Computed values

HfSiO₄ (hafnium(IV) silicate) (F4̄3m) by PBEsol+U -> atomic volume 23.0 Å³/atom [measured: HfSiO4 (I41/amd): volume 10.73 Å³/atom (diffraction)]
WMo₂S₆ (Cm), uniaxially strained by -1.5% along [010] by PBE+D3(BJ) -> computed min. direct gap 1.496 eV
ellisite (Tl₃AsS₃) by DFT (r2SCAN) -> cell parameter a 9.705 Å, unit cell dimension c 7.114 Å, theoretical density 6.733 g/cm^3, avg. NN distance r_NN 2.596 Å, minimum distance from S to its nearest neighbors 2.259 Å, longest center-to-vertex distance in the S coordination polyhedron 2.259 Å [measured: a = 9.57, c = 6.991 Å (diffraction), density 7.04 g/cm³ (ellisite, X-ray density, X-ray diffraction)]
Si₅Ge₇ (P3) by PET-OMAD-S (machine-learned potential) -> K_0 73 GPa
Ge₅Si (P3̄m1), ε_biax = -3% in the (0001) plane by SCAN -> atomic volume 21.1 Å³/atom
MgNi₄PbSi₂ (P6̄m2) by DFT (PBEsol) -> atomic volume 13.6 Å³/atom
ScGa₃O₆ (Cm) by DFT (PBE) -> average Sc-site bond length (6 nearest neighbors) 2.120 Å
Pb₂ZrTiO₆ (lead zirconate titanate 50/50) (Pmm2), at a pressure of 5 GPa by DFT (r2SCAN) -> atomic volume 13.3 Å³/atom
SnSiO₄ (P6₃), ε_biax = -3% in the (0001) plane by MACE-MPA-0 (machine-learned potential) -> E_strain 5.378 meV/atom, mean in-plane stress (negative in compression) -1.507 GPa
CdZnSn₂O₆ (R3) by HSE06@PBE -> computed min. direct gap 2.974 eV
Cd₂SSe (P3m1) by MACE-MPA-0 (machine-learned potential) -> atomic volume 28.2 Å³/atom
matlockite PbFCl by revPBE+D3(BJ) -> atomic volume 20.9 Å³/atom [measured: volume 20.40 Å³/atom (diffraction)]
HfZrMoN3 (P-3m1) by DFT (PBE) (remark: doubtful: it includes the strain energy of another functional's geometry) -> E_f -1.27 eV per atom
Ge (germanium) by DFT (r2SCAN) -> VRH shear modulus G 54.48 GPa, Young's modulus E in the Hill approximation 130.6 GPa, relative total energy (Pm3̄m phase taken as zero) -355.6 meV/atom, ν_VRH 0.199, Vickers hardness (empirical model) 8.227 GPa [measured: shear modulus 54.5 GPa (isotropic aggregate from single-crystal elastic constants), Young's modulus 133 GPa (single crystal, 298 K, whisker, along its axis), Poisson's ratio 0.273 (300 K), Vickers hardness 780 kgf/mm² (diamond)]
WCu (P4/mmm), ε_biax = -2% in the (001) plane by DFT (PBE) -> mean density of states in a window of roughly ±0.2 eV centred on E_F 0.711 states/eV per atom, mean magnitude of the group velocity on the Fermi surface 5.325 10⁵ m/s
Fe₂CoMn (Imm2) by DFT-LDA (remark: doubtful: it includes the strain energy of another functional's geometry) -> E_f -0.09 eV per atom